We ran optPBE-vdW on SbTeSe₄ (C2/c) and found that its density of states within about 0.4 eV of the Fermi energy is 0.368 states/eV per atom. We ran HSE06 on Sn₂Mn₂Lu (I4/mmm) (under biaxial strain of -4.5% in the (100) plane, other dimensions fixed) (remark: not the ground state; doubtful) and found that its magnetic moment is 0.00 μ_B/atom. We ran PET-OMat-S (machine-learned potential) on ScPtNiGa (P63mc) and found that its bulk elastic modulus is 126 GPa. When Mo₄Cr₂Ta₃ (P3̄m1) ([11̄00] axis strained uniaxially by +2.25%) is calculated with PBEsol, the theoretical VBM–CBM gap is 0.00 eV. When CuCoLa₂Si₄ (Amm2) is calculated with MS-B86bl, the density of states within about 0.2 eV of the Fermi energy is 0.428 states/eV per atom. We ran MACE-MPA-0 (machine-learned potential) on Ca₂CdSbBi (Cmc2₁) and found that its modulus of rigidity (Hill average) is 20.29 GPa, its isotropic Young's modulus in the Voigt–Reuss–Hill (VRH) scheme is 51.08 GPa, its Poisson's ratio (Hill) is 0.259, its polycrystalline P-wave velocity is 3.315 km s⁻¹, its polycrystalline transverse sound velocity is 1.890 km s⁻¹ and its θ_D from the mean sound velocity is 199.9 K. When Cd₆S₃Se₂Te (R3m) is calculated with HSE06, the theoretical VBM–CBM gap is 0.78 eV. We ran PBEsol on TiW₃C₂Ge₂ (P3m1) and found that its volume per atom is 13.1 A^3/atom. When TaZr₄C₃N₂ (R3̄m) is calculated with PET-OMAD-S (machine-learned potential), the bulk elastic modulus is 243 GPa. When Sn₄S₃Te (C2/m) is calculated with TM (remark: doubtful: it includes the strain energy of another functional's geometry), the enthalpy of formation is -0.42 eV/atom. Measurements on Ag2O3 (Fdd2) find a = 10.49, b = 12.869, c = 3.664 Å (diffraction, on the paper's own axes) and a density of 7.084 g/cm³. We ran HSE06 on silver(III) oxide (Fdd2) and found that its a-axis lattice constant is 10.44 angstrom, its unit cell dimension b is 12.76 angstrom, its unit cell dimension c is 3.807 angstrom, its crystal density is 6.907 g/cm³, its mean NN distance is 1.960 angstrom and its minimum distance from Ag to its nearest neighbors is 1.939 angstrom. When arsenopyrite-type iridium pernitride (+1% [010] uniaxial strain, lateral dimensions fixed) is calculated with PBEsol, the direction-averaged hole mass m_h (harmonic mean) is 0.396 m_0, the energy relative to the unstrained structure is 2.348 meV/atom and the tension-positive uniaxial stress is 8.535 GPa. When Cu₆AgNi (Pmm2) ((010)-plane biaxial strain: -1%) is calculated with EAM (force field), the energy relative to the unstrained structure is 1.742 meV/atom and the average in-plane normal stress (+ tensile, − compressive) is -2.346 GPa. When YFe2S6 (P-31m) is calculated with PBEsol, the crystal density is 4.203 g/cm³, the mean NN distance is 2.278 angstrom, the a-axis lattice constant is 6.097 angstrom, the unit cell dimension c is 4.822 angstrom and the average S-site bond length (2 nearest neighbors) is 2.228 angstrom. Experiment gives unstrained ZnS (4H, P63mc) a band gap of 3.85 eV. When 4H-zinc sulfide (P6₃mc) ((112̄0)-plane biaxial strain: -0.5%) is calculated with HSE06, the theoretical VBM–CBM gap is 3.39 eV. When Ni₃Co₃Fe (R3m) is calculated with SevenNet-0 (machine-learned potential), the C44 is 44.61 GPa, the Poisson's ratio (Hill) is 0.151, the polycrystalline P-wave velocity is 4.046 km s⁻¹, the polycrystalline transverse sound velocity is 2.594 km s⁻¹ and the θ_D from the mean sound velocity is 386.9 K.